{"formula": "MnCoNi6", "sg": "R-3m", "xc": "PBE", "net magnetic moment μ [μB/atom]": 1.0}
{"formula": "MnGaSe2I", "sg": "P2/m", "xc": "HSE06", "net magnetic moment μ [μB/atom]": 0.0}
{"formula": "D03 Fe3Ga", "xc": "RPBE", "net magnetic moment μ [μB/atom]": 1.7}
{"formula": "CoRu2Ni", "sg": "P-6m2", "case": "keeping the MoRu2Ni lattice", "xc": "WC", "net magnetic moment μ [μB/atom]": 0.0}
{"formula": "Mn2V2GeSi", "sg": "P4mm", "xc": "PBEsol", "remark": "not the ground state", "net magnetic moment μ [μB/atom]": 0.5}
{"formula": "EuNb2O6", "sg": "P4/mmm", "case": "uniaxial strain ∥ [001]: +1%", "xc": "PBEsol", "net magnetic moment μ [μB/atom]": 0.7}
{"formula": "MnCoB2", "sg": "P21/m", "xc": "PBE", "net magnetic moment μ [μB/atom]": 0.5, "expt.": "Co0.5Mn0.5B (alloy, Pnma): saturation moment per atom 0.4245 μB (VSM)"}
{"formula": "La2FeAlO6", "sg": "P4/mmm", "xc": "PBEsol", "net magnetic moment μ [μB/atom]": 0.2}